First-principles data

DFT (r2SCAN) gives a (02-21) slab of Cs2PtHg (P-3m1) a work function of 1.75 eV.
DFT (r2SCAN) predicts that Nb3Fe8Zn (P3m1) has a density of 8.17 g/cm³, an energy above competing phases of 19 meV/atom, a cohesive energy of 4.87 eV/atom and a states at Fermi level of 0.66 per eV per atom.
DFT (r2SCAN) predicts that CaWS4 (I4_1/a) has a density of 3.99 g/cm³ and a cohesive energy of 4.71 eV/atom.
DFT (r2SCAN) gives a (001) slab of orthorhombic perovskite YGaO3 a surface energy of 1.53 J/m2.
r2SCAN+rVV10 gives a (111) slab of Tl3In2O5(OH)5 (Pmn2_1) (remark: may be polar) a surface energy of 1.16 J/m2.
PBEsol+DMFT at 600 K with a fixed double counting, paramagnetic gives LaCoNiIr3 (P-6m2) (double counting: fixed, bands: pbesol, kelvin: 600) a paramagnet's gap by DMFT of 0.0 eV, a mass enhancement by DMFT of 1.44, an electronic heat capacity coefficient γ by DMFT, per formula unit of 21.9 mJ/(mol K²), a paramagnet's largest lasting local moment along one axis by DMFT of 0.61 μB and a largest instantaneous local moment along one axis by DMFT of 1.59 μB.
Experimentally, BaCuScS3 (Cmcm) has a band gap of 2.06 eV (powder, diffuse reflection spectroscopy). DFT (r2SCAN) predicts that BaCuScS3 (Cmcm) has a calculated band gap of 1.06 eV.
DFT (r2SCAN) gives La2Fe3RhGe4 (P-4m2) a density of 7.53 g/cm³, an energy above competing phases of 57 meV/atom, a cohesive energy of 4.84 eV/atom and a states at Fermi level of 0.43 per eV per atom.
DFT (r2SCAN) gives FeNi2Au (P-1) a volume of 12.7 Å³/atom.
DFT (r2SCAN) gives VCu (P4/mmm) a largest atomic moment of 1.37 μB, a magnetisation of 0.00 T, a size of the spin polarisation at Fermi level of 0.00 % and a lead of parallel spins over the best other order of -46 meV per magnetic atom.
r2SCAN+rVV10 gives W2S5 (Amm2) a volume of 20.0 Å³/atom.
Experiment gives MnO (Fm-3m) a density of 5.45 g/cm³ (298 K). hybrid DFT (HSE06) gives MnO (Pca21) a calculated least direct gap of 2.03 eV, a density of 4.34 g/cm³ and an energy above competing phases of 21 meV/atom.
DFT (r2SCAN) predicts that CuGa2AsSe2 (I-4m2) has an energy of formation of -0.52 eV/atom.
DFT (r2SCAN) gives Al2RuO6 (Pbcn) an energy of formation of -2.19 eV/atom.
DFT (r2SCAN) gives PbBiOF3 (P4/nmm) a volume of 16.1 Å³/atom.
DFT (PBEsol) gives Ti2Co2NiCuIn2 (P-4m2) a bulk modulus of 161 GPa.
r2SCAN+rVV10 gives BAsO3Se (P2_1) a calculated least direct gap of 0.84 eV.
DFT (r2SCAN) gives CsMn8GaGeSe4 (P4/mmm) a largest atomic moment of 4.03 μB, a magnetisation of 0.00 T and a lead of parallel spins over the best other order of -325 meV per magnetic atom.
PBEsol+DMFT at 600 K with a fixed double counting, paramagnetic predicts that WMo (Fd-3m) has a paramagnet's gap by DMFT of 0.0 eV, a mass enhancement by DMFT of 1.05, an electronic heat capacity coefficient γ by DMFT, per formula unit of 2.8 mJ/(mol K²), a largest instantaneous local moment along one axis by DMFT of 1.73 μB and a paramagnet's largest lasting local moment along one axis by DMFT of 0.05 μB.
DFT (r2SCAN) predicts that Fe2Al2Si3 (Pc) has a volume of 13.3 Å³/atom.
r2SCAN+U+rVV10 predicts that ZrSnGeO6 (P4_2nm) has a net moment of 0.00 μB/atom.
r2SCAN+DMFT at 600 K with a fixed double counting gives Mn5Ni5Ga2 (Amm2) (double counting: fixed, bands: r2scan, kelvin: 600) a magnetic ions' share of the states at the poorer edge of the gap by DMFT, taken as 0 if there is no gap or a wide band sets it of 0.00 % and a mean lasting moment of the Mn atoms by DMFT of 3.56 μB.
HSEsol predicts that elpasolite cesium silver indium chloride has an energy of formation of -1.56 eV/atom.
r2SCAN+rVV10 predicts that MnRu2Se5 (Pca2_1) has an energy of formation of -0.56 eV/atom.
Measurements on NiO (Fm-3m) find a Néel temperature of 525 K (bulk). HSE06 fit to orders, Monte Carlo gives nickel oxide (P6_3/mmc) (transition: Néel) (remark: from a model that lacks a coupling along its rows) a Néel temperature by the fit to orders in HSE06 of 325 K.
DFT (r2SCAN) predicts that Mg8Fe2O11 (P-3m1) has a volume of 10.0 Å³/atom.
r2SCAN+U+rVV10 gives Nb2VO7 (P2_1/c) a largest atomic moment of 0.76 μB, a magnetisation of 0.00 T and a lead of parallel spins over the best other order of -6 meV per magnetic atom.
DFT (r2SCAN) predicts that Cu2Co3O5 (P3m1) has a calculated least direct gap of 0.91 eV.
DFT (PBEsol) predicts that a (20-21) slab of Hf2Ni9Sn (P-3m1) (spin polarisation off) has a surface energy of 2.17 J/m2.
DFT (r2SCAN) gives Li3Nb4O12 (P1) a density of 4.51 g/cm³, an energy above competing phases of 87 meV/atom and a cohesive energy of 6.06 eV/atom.
r2SCAN+rVV10 predicts that Cu5InTe4 (Pm) has a volume of 23.2 Å³/atom.
DFT (r2SCAN) gives Ti2Sb (I4/mmm) a largest atomic moment of 0.62 μB, a magnetisation of 0.00 T, a size of the spin polarisation at Fermi level of 0.00 % and a lead of parallel spins over the best other order of -15 meV per magnetic atom.